Computed values

The (101̄1) surface plane of ilmenite-type calcium stannate (13.6 Å slab) was studied in HISS+SOC, where its EA equals 2.06 eV. Within PET-OMat-S (machine-learned potential), Mg_Li in orthorhombic BeLiSb (space group Cmc2₁) (1 in every 8 substituted) is found to have a ΔE_sub of 1.03 eV. V_Ta× in cubic Mn₂SiTa (space group Fm3̄m) (supercell of 32 atoms) was studied in PBEsol+DMFT, where its maximum long-time d-shell magnetic moment in the paramagnetic phase equals 1.484 Bohr magnetons and its largest equal-time local magnetic moment of any d shell equals 2.339 Bohr magnetons. cubic ordered FeCo₂Si₀.₂₅Ge₀.₇₅ (space group Pm3̄m) was studied in PBEsol, where its atomic volume equals 11.1 Å³ per atom. monoclinic Rb₂Se₅ (space group C2/m) was studied in WC, where its atomic volume equals 30.3 Å³ per atom. Measurements on Rb2Se5 (P212121) find a volume of 32.22 Å³/atom (diffraction). An isolated sheet of monoclinic ordered Zr₀.₇₅Ti₀.₂₅Se₀.₅Te₁.₅ (space group P2/m) (number of layers: 1) was studied in HSE06+D3(BJ) (remark: doubtful: it includes the strain energy of another functional's geometry), where its E_form equals -0.90 eV atom⁻¹. Cs2IrClBr5 (space group I4mm) was studied in PBEsol, where its average DOS within approximately ±0.4 eV of the Fermi level equals 0.658 states/eV per atom, its spin polarization near the Fermi level equals -32.26 % and its largest single-site spin moment (m_max) equals 0.491 Bohr magnetons. Zr_Y in tetragonal Cu₄Ga₃PtY₂ (space group P4̄m2) (1 in every 8 substituted) was studied in BEEF-vdW, where its average DOS within approximately ±0.4 eV of the Fermi level equals 0.548 states/eV per atom.